Simulation summary

When Mn3Pb (P63/mmc) is calculated with HSE06, the volume is 19.8 Å³/atom.
We ran LDA on V₆RhGa (Pm3̄) and found that its volume is 12.8 Å³/atom.
When ordered Mg₀.₄Hg₀.₆Se₀.₆Te₀.₄ (R3m) is calculated with HSE06, the volume is 30.7 Å³/atom.
We ran PBEsol on LiNbO3-type ZnTiO₃ (R3c) and found that its volume is 10.2 Å³/atom.
When Ti₂V₃CN₄ (P6̄m2) is calculated with MS-PBEl, the volume is 9.3 Å³/atom.
We ran r2SCAN on Hg5ZnS2Te4 (P3m1) and found that its volume is 31.0 Å³/atom.
We ran PET-MAD-S 1.6 (machine-learned potential) on La4S2TeSeH4 (C2/m) (+1.6% biaxial strain in the (001) plane) and found that its volume is 20.3 Å³/atom.
We ran AM05 on RhCu₄ (I4/m) and found that its volume is 11.8 Å³/atom.
When chalcopyrite ZnSnN2 (I-42d) is calculated with r²SCAN+D3(BJ)-ATM, the volume is 13.4 Å³/atom.
We ran PET-OMat-S (machine-learned potential) on GaAlP2 (P-4m2) (+1.5% uniaxial strain along [100]) and found that its volume is 21.0 Å³/atom.
When Ag₂BiAsO₆ (C2) is calculated with optPBE-vdW, the volume is 14.4 Å³/atom.
When BiPO₄ (Cmcm) is calculated with r2SCAN, the volume is 13.4 Å³/atom. When BiPO4 (P21/m) is measured, the volume is 13.44 Å³/atom (diffraction).
We ran HSE06 on CaH₄O₂Br₂ (C2/m) and found that its volume is 19.6 Å³/atom.
We ran r2SCAN on FeCo₂AlC (P4/mmm) (-2% biaxial strain in the (100) plane) and found that its volume is 10.2 Å³/atom.
When Ba₃GeS₄O (R3m) is calculated with PBEsol, the volume is 27.7 Å³/atom.
When ZrTe₂ (R3̄m) (+1.2% uniaxial strain along [11-20]) is calculated with vdW-DF3-opt2, the volume is 31.2 Å³/atom.
When Mn₂FeIn (F4̄3m) is calculated with HSE06 (remark: not the ground state; doubtful), the volume is 17.3 Å³/atom.
We ran PBEsol on AcAg₂BSe₃S (P1) and found that its volume is 21.4 Å³/atom.
When GaSe₂ (P1) is calculated with HSE06, the volume is 27.1 Å³/atom.
We ran PBEsol on GaAlO3 (R3c) and found that its volume is 9.1 Å³/atom.
We ran PET-OMAD-S (machine-learned potential) on Mg₃Hg₃Se₅Te (P3m1) and found that its volume is 28.4 Å³/atom.
We ran PBEsol on BeZn3Te3S (Cm) and found that its volume is 23.9 Å³/atom.
When IrGa (Pnma) is calculated with PET-OMat-S (machine-learned potential), the volume is 15.5 Å³/atom. In the lab, IrGa (Pm-3m) shows a volume of 13.55 Å³/atom (diffraction).
We ran SevenNet-0 (machine-learned potential) on La₂CuSi (Amm2) and found that its volume is 25.8 Å³/atom.
We ran Stillinger-Weber (force field) on Cd₃Zn₃SeTe₅ (P3m1) (at 1.5 GPa) and found that its volume is 29.1 Å³/atom.
We ran LDA on AgNCO (P2₁/m) (remark: doubtful: it relaxed to a cell whose proportions differ from the given one's by over 8%) and found that its volume is 13.4 Å³/atom. Experimentally, it has a volume of 14.89 Å³/atom (diffraction).
When rutile SnO₂ (+2.4% uniaxial strain along [100]) is calculated with PBEsol, the volume is 12.2 Å³/atom. As measured, unstrained SnO2 (P42/mnm) has a volume of 11.91 Å³/atom (diffraction).
We ran PBEsol on Pt10SiGe (P-1) (remark: doubtful: it relaxed to a cell whose proportions differ from the given one's by over 8%) and found that its volume is 15.0 Å³/atom.
We ran PBEsol on fluorite-type SrBr₂ and found that its volume is 32.6 Å³/atom. When SrBr2 (P4/n) is measured, the volume is 32.22 Å³/atom (diffraction).
We ran rVV10 on ordered Si₀.₇₅Ge₀.₂₅TeI (P1) (-1.5% biaxial strain in the (010) plane) and found that its volume is 35.1 Å³/atom.
We ran rVV10 on CdSn₂I₆ (C2/m) and found that its volume is 39.9 Å³/atom.
We ran HSE06 on MgBeZn₂Te₄ (R3m) and found that its volume is 28.4 Å³/atom.